DFT results

compound & symmetry & system & method & remark & result & measured \\
\hline
ordered Ta$_{0.5}$Nb$_{0.5}$Ru & P4/mmm & - & GGA-PBEsol & - & DOS near E$_{F}$ (about ±0.2 eV) 1.085 states/eV per atom; average band velocity magnitude at E$_{F}$ 4.588 10⁵ m/s; VRH shear modulus G 67.44 GPa; Hill-averaged Young's modulus 186.6 GPa; C$_{11}$ 356.6 GPa; C$_{12}$ 232.7 GPa & - \\
ordered Ga$_{0.5}$In$_{1.5}$O$_{3}$ & R3 & - & MACE-MPA-0 (machine-learned potential) & - & ΔH$_{f}$ -1.77 eV per atom & - \\
cubic TiO$_{2}$ & Fm-3m & - & LDA & - & ν$_{VRH}$ 0.355 & TiO2 (phase not stated): Poisson's ratio 0.28 (polycrystal, 298 K) \\
Pb2CrMoTe6 & - & sheet & GGA-PBE & - & work function 4.88 eV & - \\
ZnLi & Fd-3m & - & LDA & - & cell volume per atom 13.2 Å3/atom & volume 15.14 Å³/atom (diffraction) \\
SnZrS$_{4}$ & P2/m & - & PBE+D3(BJ) & - & ΔH$_{f}$ -1.05 eV per atom & - \\
Hf$_{6}$C$_{5}$N & P-3m1 & - & SevenNet-0 (machine-learned potential) & - & VRH shear modulus G 140.4 GPa; Hill-averaged Young's modulus 355.5 GPa; C$_{11}$ 431.9 GPa; C$_{12}$ 153.2 GPa; C$_{13}$ 174.3 GPa; C$_{33}$ 411.9 GPa & - \\
Ca7La & P-6m2 & -3% biaxial strain in the (0001) plane, other dimensions held & GGA-PBEsol & - & DOS near E$_{F}$ (about ±0.2 eV) 1.438 states/eV per atom; strain energy E$_{s}$ 13.47 meV atom⁻¹; average in-plane stress (tensile positive) -1.741 GPa & - \\
In$_{5}$BN$_{6}$ & P31m & - & PET-MAD-S 1.6 (machine-learned potential) & - & VRH shear modulus G 71.43 GPa; Hill-averaged Young's modulus 187.5 GPa; C$_{11}$ 262.0 GPa; C$_{12}$ 126.6 GPa; C$_{13}$ 108.1 GPa; C$_{33}$ 288.0 GPa & - \\
Li$_{3}$Y & Fm-3m & - & PW91 & - & cell volume per atom 23.3 Å3/atom & - \\
TiNbAl6 & C2/m & +2% biaxial strain in the (100) plane & WC & - & DOS near E$_{F}$ (about ±0.2 eV) 0.353 states/eV per atom & - \\
NbLiO$_{3}$ & R-3 & R3 order with 57% unlike pairs & GGA-PBE & doubtful: it includes the strain energy of another functional's geometry & total-energy difference E − E(ordered R3c) 111.0 meV atom⁻¹ & - \\
ZnSn$_{2}$CuO$_{4}$ & P4mm & - & PBE+D3(BJ) & - & cell volume per atom 14.5 Å3/atom & - \\
GeTe & F-43m & - & PET-MAD-S 1.6 (machine-learned potential) & - & energy relative to the R3m phase 267.9 meV atom⁻¹ & - \\
In$_{3}$P$_{2}$As & I-4m2 & - & PBE0 & - & calculated E$_{g}$^dir 1.645 eV & - \\
AgW & Pm-3m & at 8 GPa & GGA-PBE & - & lattice parameter along the a axis 3.175 Å; ρ 15.13 g/cm^3; average nearest-neighbor distance 2.750 Å; d$_{min}$(W–first shell) 2.750 Å; maximum first-shell bond length around tungsten 2.750 Å; relative volume change -3.560 % & - \\